Volume: theory against experiment

C12H13Fe2NO6S2 (P-1)
- calculated, r2SCAN+rVV10: 11.29 Å³/atom
- lab: 11.97 Å³/atom (150 K, diffraction)

K2Zr3OF12 (R-3m)
- calculated, r2SCAN: 13.63 Å³/atom
- lab: 13.69 Å³/atom (diffraction)

LiCaBO3 (Pbca)
- calculated, r2SCAN: 10.28 Å³/atom
- lab: 10.30 Å³/atom (diffraction)

SrNi2V2O8 (I41cd)
- calculated, r2SCAN+U: 11.89 Å³/atom
- lab: 11.84 Å³/atom (diffraction)

LiFe6Ge6 (P6/mmm)
- calculated, r2SCAN: 13.6 Å³/atom
- lab: 13.64 Å³/atom (diffraction)

KFeO2 (Pbca)
- calculated, rev-vdW-DF2: 15.3 Å³/atom
- calculated, HSE06+D3: 15.2 Å³/atom
- calculated, PBE0: 15.76 Å³/atom
- calculated, PBEsol: 15.08 Å³/atom
- calculated, r2SCAN: 15.44 Å³/atom
- calculated, PET-OMATPES (a learned potential that was trained on r2SCAN), at its own relaxed structure and not DFT's: 15.68 Å³/atom
- calculated, PBE: 16.01 Å³/atom
- calculated, HSE06: 15.78 Å³/atom
- lab: 15.55 Å³/atom (diffraction)

BaTm2CuO5 (Pnma)
- calculated, r2SCAN: 13.14 Å³/atom
- calculated, PBEsol: 12.91 Å³/atom
- calculated, HSE06: 13.15 Å³/atom
- calculated, LDA: 12.48 Å³/atom
- calculated, r2SCAN+D4: 13.05 Å³/atom
- calculated, r2SCAN+rVV10: 12.98 Å³/atom
- calculated, PBE0: 13.15 Å³/atom
- calculated, PBE: 13.53 Å³/atom
- lab: 13.28 Å³/atom (diffraction)

C6H4Cl2CoN2 (Pnma)
- calculated, r2SCAN+rVV10: 13.42 Å³/atom
- lab: 13.65 Å³/atom (298 K, diffraction)

Fe2(SeO3)3 (P63/m)
- calculated, vdW-DF-cx: 14.01 Å³/atom
- calculated, PBE: 15.36 Å³/atom
- calculated, PBE0: 14.73 Å³/atom
- calculated, r2SCAN: 14.3 Å³/atom
- calculated, HSEsol: 14.02 Å³/atom
- calculated, AM05: 14.83 Å³/atom
- calculated, HSE06: 14.76 Å³/atom
- calculated, PBEsol: 14.2 Å³/atom
- lab: 14.04 Å³/atom (293 K, diffraction)

D019 MgCd3
- calculated, MS2: 20.5 Å³/atom
- calculated, PET-OMat-S (machine-learned potential): 22.02 Å³/atom
- calculated, r2SCAN: 20.95 Å³/atom
- calculated, r2SCAN+rVV10: 20.61 Å³/atom
- calculated, r2SCAN+SOC: 21 Å³/atom
- calculated, PBE+D3(BJ): 20.43 Å³/atom
- calculated, PBE: 21.83 Å³/atom
- calculated, PBEsol: 19.89 Å³/atom
- lab: 21.22 Å³/atom (diffraction)

Hf11Ga10 (I4/mmm)
- calculated, r2SCAN: 18.51 Å³/atom
- lab: 18.54 Å³/atom (diffraction)

Co4B6O13 (I-43m)
- calculated, r2SCAN+U: 9.13 Å³/atom
- calculated, HSE06: 9.06 Å³/atom
- calculated, PBE+U: 9.31 Å³/atom
- lab: 9.11 Å³/atom (diffraction)

EuAuIn4 (Cmcm)
- calculated, r2SCAN: 24.91 Å³/atom
- calculated, PBE+U: 26.16 Å³/atom
- lab: 24.70 Å³/atom (296 K, diffraction)

C6H4CaN2O5 (P21/c)
- calculated, r2SCAN+rVV10: 10.62 Å³/atom
- lab: 11.04 Å³/atom (298 K, diffraction)

TlClO4 (Pnma)
- calculated, r2SCAN: 16.68 Å³/atom
- lab: 17.02 Å³/atom (diffraction)

C9H11AlO2S (P-1)
- calculated, r2SCAN+rVV10: 10.31 Å³/atom
- lab: 11.04 Å³/atom (163 K, diffraction)